At the DFT (PBEsol) level, C2K2Pd (P-3m1) shows a static dielectric constant of 11.3.
At the DFT-LDA level, Cd2Se3Zn (P3m1) shows a volume of 25.6 Å³/atom.
At the DFT (PBEsol) level, BaO3Re (P63mc) (biaxial ε∥ = +2%, (0001) plane) shows a lattice constant a of 5.856 Å, a lattice constant c of 5.351 Å, a density of 7.764 g/cm³, a mean distance to the nearest neighbour of 2.154 Å, a shortest distance from Re to its first shell of neighbours of 2.013 Å and a longest distance from Re to its first shell of neighbours of 2.030 Å.
At the CHGNet 0.3.0 (machine-learned potential) level, NbO5Ta (P2/m) shows a volume of 18.3 Å³/atom.
At the DFT (PBE) level, wurtzite magnesium selenide (P63mc) shows a volume of 26.9 Å³/atom.
According to PET-MAD-S 1.6 (machine-learned potential), GeSi7Ti8 (Fmmm) has a volume of 14.7 Å³/atom.
At the DFT-LDA level, CoGePd3Si3 (Pm) (biaxial ε∥ = +2%, (001) plane) shows a volume of 14.1 Å³/atom.
According to DFT (r2SCAN), B2 PtTi has a density of states within about 0.2 eV of the Fermi level of 1.338 states/eV per atom, a mean Fermi velocity of 4.021 10⁵ m/s, an elastic constant C11 of 169.3 GPa, an elastic constant C12 of 217.9 GPa and an elastic constant C44 of 49.18 GPa.
According to DFT (PBEsol), Ag5NiSn2 (Pmm2) (under uniaxial strain of +2% in the [100] direction, other dimensions fixed) has a theoretical band gap of 0.00 eV.
According to DFT (PBE), cubic ZrO2 (Fm-3m) (at 12 GPa) has a lowest optical phonon at the zone centre (negative if imaginary) of 267.9 cm⁻¹.
At the r2SCAN+D3(BJ) level, TaPt2Te6 (C2/m) shows a shortest distance from Ta to its first shell of neighbours of 2.768 Å and a longest distance from Ta to its first shell of neighbours of 2.809 Å.
At the DFT (PBE) level, MoN2W (Pmm2) (biaxial ε∥ = -1%, (100) plane) shows a longest distance from N to its first shell of neighbours of 2.212 Å and a strain normal to the (100) plane of 0.715 %.
According to AM05, L10 FeNi has a lowest optical phonon at the zone centre (negative if imaginary) of 227.9 cm⁻¹.
At the DFT (PBE) level, AuCoMn2Sb2 (R3m) shows a formation energy of -0.03 eV/atom.
According to GW (G₀W₀@PBE), GaIn3P4 (Amm2) has a theoretical band gap of 1.22 eV. In experiments on In0.75Ga0.25P (P63mc), the band gap is 1.6 eV (nanostructure, 10 K, photoluminescence assigned to band-to-band emission).
According to MACE-MPA-0 (machine-learned potential), IrO4Ru (Cmmm) (biaxial ε∥ = -2.4%, (010) plane) has a volume of 10.7 Å³/atom.